First-principles data

We ran rVV10 on a two-dimensional structure of monoclinic Mo3S2Se4 in No. 8 (layer count 1) and found that its cleaving energy is 0.47 J m-2.

We ran PBEsol+D3(BJ) on monoclinic MgBe2Te3 in No. 9 and found that its hole conductivity effective mass (directional harmonic mean) is 0.325 m0.

When rhombohedral Y2Ga2Se in No. 166 is calculated with SevenNet-0 (machine-learned potential), the bulk modulus K is 66 GPa.

We ran r2SCAN meta-GGA on a neutral barium vacancy in monoclinic Ba2Bi2O2Te3 in No. 12 (27-atom cell, chemical potentials of the pure elements) and found that its formation energy E_f is 7.10 eV.

We ran r2SCAN meta-GGA on the hexagonal CaZnSn(10-10) surface in No. 186 (slab thickness = 16.0 Å) and found that its density of states N(E) averaged over approximately EF ± 0.2 eV is 0.340 states/eV per atom.

We ran OFR2 on rhombohedral Mg4Pd5Bi4 in No. 160 and found that its density of states N(E) averaged over approximately EF ± 0.4 eV is 0.359 states/eV per atom.

We ran r2SCAN+SOC on a neutral copper antisite on the antimony site (site 1 of 2) in tetragonal Pd12CuSb3 in No. 123 (32-atom cell, chemical potentials of the pure elements) (remark: doubtful: it includes the strain energy of another functional's geometry) and found that its formation energy E_f is 1.47 eV.

When triclinic Ta3Re3S11Cl in No. 1 (middle dopant–dopant configuration) is calculated with rVV10 (remark: doubtful: the reference from which the result counts may be unsound), the binding energy Eb of the defect pair (negative for attraction) is 0.637 eV.

When Pd3NiCu2 in P4/mmm is calculated with rev-vdW-DF2+SOC, the magnetic moment is 0.22 μB/atom.

When a neutral selenium vacancy (site 3 of 4) in a sheet of Zr3TaSe8 (36-atom host supercell) is calculated with GFN1-xTB (tight binding), the density of states N(E) averaged over approximately EF ± 0.4 eV is 0.456 states/eV per atom.

When the trigonal MgCd2ZnSe4(11-20) surface in No. 156 (slab thickness = 8.4 Å) is calculated with HSE06 hybrid DFT, the ionization potential (IP) is 6.53 eV.

When CaSc2Pt3 in P4/mmm is calculated with HISS, the calculated VBM–CBM gap is 0.00 eV.

We ran DFT (PBEsol) on a neutral O interstitial in Ca6PtO8 in Fm-3m (30-atom cell) and found that its maximum host-atom displacement is 0.444 Å.

When Ga5Al2N7 in Imm2 is calculated with PET-OMat-S (machine-learned potential), the polycrystalline shear modulus in the Voigt-Reuss-Hill approximation is 111.6 GPa, the polycrystalline Young's modulus (Hill) is 275.6 GPa, the isotropic Poisson ratio (VRH) is 0.235 and the Vickers hardness predicted by an empirical model is 16.85 GPa.

We ran rVV10 on P substituting for S (next to 2 Mo and 1 V) in V2TiMoS8 in Pmm2 (12.5% P) and found that its density of states N(E) averaged over approximately EF ± 0.4 eV is 0.460 states/eV per atom, its near-EF spin polarization is -5.32 %, its net spin magnetisation per cell is 1.619 μB and its max. atomic spin moment ms is 1.066 μB.

We ran r2SCAN meta-GGA on rhombohedral Zr4NbCN4 in No. 166 and found that its lattice parameter along the a axis is 3.245 Å and its cell length c is 39.43 Å.

We ran r2SCAN0 on tetragonal Sr2CuSi2O7 in No. 113 and found that its calculated VBM–CBM gap is 5.35 eV.

We ran r2SCAN meta-GGA on the hexagonal CaPtGa(11-20) surface in No. 187 (slab thickness = 8.6 Å) and found that its γ_surf is 1.06 J m-2.

When cubic Hf4Zr4Mo3WIr4 in No. 215 is calculated with r2SCAN meta-GGA, the density of states N(E) averaged over approximately EF ± 0.4 eV is 0.765 states/eV per atom and the energy relative to the composition-weighted average of HfZrMoIr and HfZrWIr in their F-43m forms is 0.211 meV/atom.

When orthorhombic NbTi3O8 in No. 25 is calculated with HSE06 hybrid DFT, the density of states N(E) averaged over approximately EF ± 0.4 eV is 0.271 states/eV per atom.

When a neutral phosphorus self-interstitial in trigonal Y2Pd6P3 in No. 157 (33-atom host supercell) is calculated with HSE06 hybrid DFT, the density of states N(E) averaged over approximately EF ± 0.4 eV is 0.323 states/eV per atom.

We ran HSE06 hybrid DFT on an arsenic dopant on a vanadium site in monoclinic LaVO4 in No. 14 (1 in every 4 substituted) and found that its calculated largest spacing between adjacent energy levels near the Fermi level is 5.348 eV and its calculated gap between the highest occupied and lowest unoccupied levels is 5.348 eV. Experiment gives undoped LaVO4 (monoclinic monazite, P21/c) a band gap of 3.5 eV (powder).

We ran DFT (PBEsol) on tetragonal RhPd4Ni4 in No. 139 and found that its density of states N(E) averaged over approximately EF ± 0.2 eV is 1.413 states/eV per atom, its near-EF spin polarization is -65.37 %, its polycrystalline shear modulus in the Voigt-Reuss-Hill approximation is 85.50 GPa, its polycrystalline Young's modulus (Hill) is 226.4 GPa, its elastic modulus C11 is 338.3 GPa and its elastic modulus C12 is 126.6 GPa.

We ran DFT (PBEsol) on tetragonal Cs2BaCdAs2 in No. 115 and found that its bulk modulus K is 21 GPa.

When a neutral titanium antisite on the vanadium site in monoclinic SrTiVO5 in No. 15 (32-atom host supercell) is calculated with r2SCAN meta-GGA (remark: doubtful: differences from other cells or methods may come from unequal k-meshes, smearings or other settings), the max. atomic spin moment ms is 0.707 μB.

When a neutral tantalum antisite on the gallium site in cubic TaNiGa in No. 216 (24-atom cell, chemical potentials of the pure elements) is calculated with r2SCAN meta-GGA, the formation energy E_f is 3.85 eV.

We ran DFT (PBEsol) on a neutral O vacancy (4-fold site) in CsVS2O8 in P-3 (36-atom cell) and found that its net spin magnetisation per cell is 6 μB and its max. atomic spin moment ms is 1.597 μB.

We ran rVV10 on monoclinic Bi2Sb2S3Te3 in No. 6 and found that its E_f is -0.27 eV atom⁻¹.

When a tin dopant on a silicon site in orthorhombic BeSiN2 in No. 33 (1 in every 8 substituted) is calculated with r2SCAN+rVV10 (remark: doubtful: the cell isn't fully relaxed), the energy of substitution is 4.56 eV.

We ran r2SCAN+SOC on the tetragonal Hf4NbC2N3(110) surface in No. 107 (slab thickness = 9.0 Å) and found that its work function is 2.51 eV.

When a neutral aluminum vacancy (next to 12 Al) in cubic TaAl7 in No. 225 (aluminum-rich, 64 atoms/cell) is calculated with MACE-MPA-0 (machine-learned potential), the formation energy E_f is -0.34 eV.

We ran r2SCAN+rVV10 on the (11-20) surface of SrNiGe2 in R-3m (6.0 Å film) (remark: doubtful) and found that its density of states N(E) averaged over approximately EF ± 0.2 eV is 0.540 states/eV per atom.